{"formula": "NaYSe₂", "sg": "R3̄m, #166", "case": "-0.8% biaxial strain in the (0001) plane", "xc": "DFT-PBEsol", "bulk elastic modulus [GPa]": 43}
{"formula": "half-Heusler TaCoSn", "sg": "F-43m", "xc": "PET-OMat-S (machine-learned potential)", "remark": "without LO-TO splitting", "highest phonon wavenumber at q = 0 (without LO–TO splitting) [1/cm]": 246}
{"formula": "w-boron nitride", "sg": "P6₃mc, #186", "case": "+0.75% shear strain between [11-20] and [0001]", "experimental value": "unstrained BN (hexagonal, P63/mmc): thermal conductivity 400 W/(m K) (in the basal plane), thermal conductivity 3 W/(m K) (along c, approximate value); unstrained BN (zinc blende, F-43m): thermal conductivity 7.4 W/(cm K) (300 K, highest experimentally achieved)", "xc": "DFT-PBEsol", "lowest Γ-point phonon frequency excluding acoustic modes (imaginary reported as negative) [1/cm]": 468.0, "directionally averaged lattice thermal conductivity κ_L at 300 K [W/(m·K)]": 712.9, "in-plane (⊥ c) lattice thermal conductivity at 300 K [W/(m·K)]": 726.9, "c-axis lattice thermal conductivity at 300 K [W/(m·K)]": 684.7, "lattice thermal conductivity (κ_xx + κ_yy + κ_zz)/3 at 300 K with one isotope per element [W/(m·K)]": 1323}
{"formula": "TiAgCuAl", "sg": "P4mm", "xc": "MACE-MPA-0 (machine-learned potential)", "formation energy [eV per atom]": -0.2}
{"formula": "ScInGaN₃", "sg": "P3m1, #156", "case": "+1.5% biaxial strain in the (0001) plane", "xc": "DFT-HSE06", "computed lowest direct bandgap [eV]": 2.881}
{"formula": "rock-salt KCl", "sg": "Fm-3m", "case": "at 2 GPa", "experimental value": "KCl (Fm-3m) at ambient pressure: electron mass 0.922 m_e (polaron mass, low temperature, cyclotron resonance)", "xc": "DFT-PBEsol", "electron effective mass m* [m0]": 0.42}
{"formula": "MgZnSe2", "sg": "P3m1", "xc": "SevenNet-l3i5 (machine-learned potential)", "lowest Γ-point phonon frequency excluding acoustic modes (imaginary reported as negative) [1/cm]": 50.05}
{"formula": "WSi", "sg": "P6̄m2, #187", "xc": "DFT-PBEsol", "elastic modulus C13 [GPa]": 206.9, "elastic modulus C33 [GPa]": 424.8, "elastic modulus C44 [GPa]": 210.2, "isotropic Poisson ratio (VRH)": 0.283, "isotropic aggregate V_P [km/s]": 5.701, "S-wave velocity of the polycrystalline material [km/s]": 3.135}
{"formula": "defect chalcopyrite HgAl₂S₄", "experimental value": "volume 22.07 Å³/atom (diffraction)", "xc": "DFT-PBEsol", "V/N [Å³ per atom]": 22}
{"formula": "Pt₂CuAg", "sg": "P4/mmm, #123", "xc": "DFT-PBEsol", "Debye temperature derived from elastic moduli [K]": 250.8}
{"formula": "ZnPt", "sg": "P6̄m2, #187", "case": "on the lattice of LiPt", "xc": "DFT-r2SCAN", "remark": "doubtful", "room-temperature resistivity [μΩ-cm]": 5}
{"formula": "cobalt monoaluminide", "sg": "R3̄m, #166", "experimental value": "CoAl (Pm-3m): density 6.07 g/cm³ (pycnometric)", "xc": "DFT-PBEsol", "lattice constant a [angstrom]": 3.991, "lattice parameter c [angstrom]": 4.891, "theoretical density [g/cm3]": 6.345, "average nearest-neighbor distance ⟨d_NN⟩ [angstrom]": 2.444, "average distance between Co and its 8 nearest neighbours [angstrom]": 2.444}
{"formula": "LiGaSb", "sg": "P63mc", "case": "on the lattice of LiGaGe", "xc": "DFT-PBEsol", "average distance from the Sb site to its 7 nearest neighbors [angstrom]": 2.674}
{"formula": "MoGeC₂", "sg": "R3m, #160", "case": "on the lattice of MoSiC2", "xc": "optB88-vdW", "electronic DOS in a window of about ±0.2 eV centered on the Fermi energy [states/eV per atom]": 0.348, "average electron speed at the Fermi level [10⁵ m/s]": 3.462}
{"formula": "wurtzite lithium iodide", "case": "+1.5% shear strain between [11-20] and [0001]", "xc": "DFT-PBEsol", "strain-induced change in total energy [meV per atom]": 0.095, "stress in shear [GPa]": 0.063}
{"formula": "zinc-blende BP", "sg": "F-43m", "case": "at 5 GPa", "experimental value": "BP (F-43m) at ambient pressure: volume 11.77 Å³/atom (diffraction)", "xc": "DFT-r2SCAN", "V/N [Å³ per atom]": 11}
{"formula": "B₂NAs", "sg": "P4̄m2, #115", "case": "+2% biaxial strain in the (100) plane", "xc": "revTPSS", "strain-induced change in total energy [meV per atom]": 11.38, "direction-averaged in-plane stress σ_ip (positive for tension) [GPa]": 9.463}
{"formula": "potassium bismuth disulfide", "sg": "R3̄m, #166", "experimental value": "volume 27.18 Å³/atom (293 K, diffraction)", "xc": "DFT (LDA)", "V/N [Å³ per atom]": 26}
{"formula": "rocksalt scandium monoarsenide", "case": "at 8 GPa", "experimental value": "ScAs (Fm-3m) at ambient pressure: resistivity 219 μΩ cm (powder, 300 K, four-lead)", "xc": "DFT-r2SCAN", "room-temperature resistivity [μΩ-cm]": 12}
{"formula": "sphalerite-type cadmium(II) telluride", "case": "+3.6% biaxial strain in the (001) plane, other dimensions held", "experimental value": "unstrained CdTe (zincblende, F-43m): hole mass 0.66 m_e", "xc": "DFT-r2SCAN", "hole effective mass (harmonic mean over directions) [m0]": 0.186, "strain-induced change in total energy [meV per atom]": 21.18, "direction-averaged in-plane stress σ_ip (positive for tension) [GPa]": 2.664}
{"formula": "calcite-type ScBO3", "sg": "R-3c", "case": "at 1.5 GPa", "experimental value": "ScBO3 (R-3c) at ambient pressure: volume 9.93 Å³/atom (diffraction)", "xc": "DFT-PBEsol", "V/N [Å³ per atom]": 10}
{"formula": "B2 ScRu", "experimental value": "volume 16.43 Å³/atom (diffraction)", "xc": "DFT-r2SCAN", "V/N [Å³ per atom]": 16}
{"formula": "ZnO", "sg": "F-43m", "case": "-1% uniaxial strain along [001]", "experimental value": "unstrained ZnO (zinc blende, F-43m): band gap 3.27 eV", "xc": "PBE0@PBE", "computed lowest direct bandgap [eV]": 3.155}
{"formula": "ordered Mg₀.₅Cd₀.₅Se", "sg": "P3m1, #156", "xc": "MS2", "formation energy [eV per atom]": -1.0}